| crystal | symmetry | method | volume [Å³/atom] | observed |
|---|---|---|---|---|
| rhombohedral InBi | R-3m, rhombohedral | DFT (PBEsol) | 28.5 | InBi (P4/nmm): volume 29.88 Å³/atom (diffraction) |